With r²SCAN, we obtain for TaPtSe₄ (tantalum platinum selenide) in P2/m (remark: doubtful: it includes the strain energy of another functional's geometry) a heat of formation of -0.57 eV/atom.

With MS2, we obtain for AlB2-type vanadium diboride (remark: doubtful: it includes the strain energy of another functional's geometry) a heat of formation of -0.69 eV/atom. In experiments on VB2 (P6/mmm), the formation enthalpy is -203.9 kJ/mol (hexagonal).

Calculations on SnGeSi₄N₈ in Pm with PET-OMAD-S (machine-learned potential) yield a heat of formation of -0.73 eV/atom.

Calculations on tetragonal zirconia with PBEsol yield a heat of formation of -3.53 eV/atom. Experiment gives ZrO2 (P21/c) a formation enthalpy of -1101 kJ/mol (at 298.15 K).

Calculations on Ge₂InSbTe₅ in Cm with rev-vdW-DF2 yield a heat of formation of -0.11 eV/atom.

Calculations on strontium zirconate in Imma with PBE yield a heat of formation of -3.28 eV/atom. Experimentally, SrZrO3 (Pnma) has a formation enthalpy of -1767.3 kJ/mol (298 K).

Calculations on TiHf2VSi4 in Pmmm with PBE yield a heat of formation of -0.39 eV/atom.

Calculations on Ag₂ZnSiSe₄ in C2 (ordered variant in C2) with MACE-MPA-0+D3(BJ) (machine-learned potential) yield a heat of formation of -0.26 eV/atom.